When potassium sodium cobalt fluoride (KNa₃Co₄F₁₂) [Pm] is calculated with PBE+U, the maximum spin magnetic moment on a single atom is 2.770 μ_B.
We ran AM05 on calcium lanthanum ruthenium oxide (Ca₂LaRuO₆) [R-3] (using the Sr₂LaRuO₆ cell parameters) and found that its maximum spin magnetic moment on a single atom is 1.885 μ_B.
When gadolinium ruthenium boride (GdRu₂B₂) [Fddd] is calculated with PBE+U, the maximum spin magnetic moment on a single atom is 6.900 μ_B.
When NaMnAsO₄ [Pnma] is calculated with PBE (remark: not the ground state), the maximum spin magnetic moment on a single atom is 4.101 μ_B.
We ran PBE on ordered MnS₀.₅Te₀.₅ [P2₁/m] and found that its maximum spin magnetic moment on a single atom is 4.063 μ_B.
We ran PBE on zinc-blende VN [F-43m] (remark: not the ground state; doubtful) and found that its maximum spin magnetic moment on a single atom is 0.575 μ_B.
We ran PBE+U on ScSb₂CoO₆ [C2/c] and found that its maximum spin magnetic moment on a single atom is 3.060 μ_B.
We ran LDA on trirutile nickel tantalate (spins antiparallel between neighbouring (001) planes) and found that its maximum spin magnetic moment on a single atom is 1.468 μ_B and its ΔE relative to the ferromagnetic (FM) start is -4.89 meV per Ni atom. In experiments on NiTa2O6 (tri-rutile, P42/mnm), the ordered moment is 1.93 μB (for Ni, 2 K, neutron powder diffraction).
We ran HSE06 on a sheet of ferrous iodide and found that its maximum spin magnetic moment on a single atom is 3.551 μ_B.
When lutetium nickel carbide (Lu₃Ni₁₁C₄) [P6/mmm] is calculated with PBE, the maximum spin magnetic moment on a single atom is 0.000 μ_B.
We ran PBE+U on manganese iron iridium oxide (MnFeIr₂O₆) [C2/m] and found that its maximum spin magnetic moment on a single atom is 4.580 μ_B.
We ran PBE on intermetallic MgTiNi [P6₂22] and found that its maximum spin magnetic moment on a single atom is 0.740 μ_B.